Simulation summary

Cu2Se (P43212), on the lattice of Cu2S / vdW-DF3-opt1 / calculated minimum direct band gap: 0.721 eV [measured: unstrained Cu2Se (fluorite, Fm-3m): band gap 1.2 eV (300 K, direct, uncertain)]
Hf2La2O5Se2 (I4/mmm) / DFT (r2SCAN) / formation energy: -3.37 eV atom⁻¹
L10 PtCo (P4/mmm) / PBEsol+DMFT / max. long-lived d moment (PM state): 1.404 Bohr magnetons / largest instantaneous d-shell moment m_inst: 1.849 Bohr magnetons / quasiparticle mass enhancement: 3.265
Sc3RbK2Te6 (Cm) / DFT-PBEsol (remark: without LO-TO splitting) / highest Γ-point phonon frequency: 241 cm-1
Nb2CuS5O (P1), +3% uniaxial strain along [010] / PET-OMAD-S (machine-learned potential) / min. optical phonon freq. at Γ (imag. as negative): 86.12 cm-1
Ag3Rb2FrAs2 (R-3m) / hybrid DFT (HSE06) / calculated minimum direct band gap: 1.964 eV
Hg2LaMg2 (Fmmm) / DFT (r2SCAN) / mean atomic volume: 25.3 A^3/atom
TaHfScO6 (P42nm) / r²SCAN+D3(BJ)-ATM / min. optical phonon freq. at Γ (imag. as negative): 64.41 cm-1 / mean electronic dielectric constant ε∞: 4.667 / static refractive index n(0) averaged over directions: 2.160 / signed birefringence (nε − nω): 0.118
NbLu3O7 (Cmcm) / hybrid DFT (HSE06) (remark: doubtful) / effective mass of electrons: 1.87 m0
Ti4MoC5 (I4/m) / hybrid DFT (HSE06) / average DOS within approximately ±0.2 eV of the Fermi level: 0.229 states/eV per atom
GaNi4Ge3 (Im-3m) / PET-OMat-S (machine-learned potential) / mean atomic volume: 12.9 A^3/atom
InGeBiS (P3m1) / r²SCAN+D3(BJ) / mass density: 6.155 g/cm³ / mean nearest-neighbour distance: 2.618 Å / cell parameter a: 4.097 Å / lattice constant c: 7.954 Å / ⟨d⟩ from the Bi site to its 3 NNs: 2.704 Å
8H-SiC, at 7.5 GPa / MGGAC / calculated minimum direct band gap: 3.626 eV [measured: SiC (3C, F-43m) at ambient pressure: smallest direct gap 6.0 eV (298 K)]
RhAuZr (I4mm) / DFT (LDA) / average DOS within approximately ±0.2 eV of the Fermi level: 0.639 states/eV per atom / mean carrier speed at the Fermi energy: 3.003 10⁵ m/s
Mg2LaAg2 (I4/mmm) / DFT (r2SCAN) / mean atomic volume: 23.9 A^3/atom
PbSr2Se3 (P-3m1) / DFT (r2SCAN) / cell parameter a: 4.421 Å / lattice constant c: 10.84 Å / mass density: 5.606 g/cm³ / mean nearest-neighbour distance: 3.125 Å
PdRh2Zr (P4/mmm) / DFT (r2SCAN) / resistivity–mean free path product in the basal plane: 7.702 10⁻¹⁶ Ω m² / ρ0λ along c: 8.602 10⁻¹⁶ Ω m²
Ti3Nb2HfN6 (P312) / MACE-MPA-0 (machine-learned potential) / mean atomic volume: 10.6 A^3/atom
AlCuCOCl4 (P-1), +0.5% uniaxial strain along [100] / HSE06+D3(BJ) (remark: doubtful: the cell may not be fully relaxed) / calculated minimum direct band gap: 5.538 eV
Li3LaBi2 (P-3m1) / hybrid DFT (HSE06) / mean atomic volume: 24.2 A^3/atom [measured: volume 24.06 Å³/atom (200 K, diffraction)]
Zr2Ga (I4/mcm) / PET-MAD-S 1.6 (machine-learned potential) (remark: without LO-TO splitting) / highest Γ-point phonon frequency: 219 cm-1
RhRbS2 (R-3m) / BLYP / effective mass of electrons: 0.38 m0
HfNbCGa (P63mc), on the lattice of HfNbCSn / DFT-PBEsol / average DOS within approximately ±0.2 eV of the Fermi level: 0.310 states/eV per atom
Al3P2As (I-4m2), +0.5% biaxial strain in the (001) plane / GFN1-xTB (tight binding) (remark: without LO-TO splitting) / highest Γ-point phonon frequency: 402 cm-1
ε-InNi (P6/mmm) / HSEsol / mean atomic volume: 16.5 A^3/atom
MgBa2S2I2 (I4/mmm) / DFT (r2SCAN) (remark: without LO-TO splitting) / highest Γ-point phonon frequency: 341 cm-1
ScZrRu2 (I4/mmm) / r²SCAN+rVV10 / average DOS within approximately ±0.4 eV of the Fermi level: 0.457 states/eV per atom
InAuSc2 (P4/mmm) / DFT (r2SCAN) (remark: doubtful) / mean carrier speed at the Fermi energy: 3.827 10⁵ m/s
NaRa2O6Br (Fm-3m), -1.5% biaxial strain in the (001) plane / N12-SX / calculated energy band gap: 2.89 eV
YO (P63/mmc) / optB86b-vdW (remark: doubtful) / mean carrier speed at the Fermi energy: 3.638 10⁵ m/s
SnCdNaRbCl6 (R3) / WC / calculated minimum direct band gap: 2.711 eV
ScBS3 (C2/m) / evGW0@r²SCAN / calculated minimum direct band gap: 2.812 eV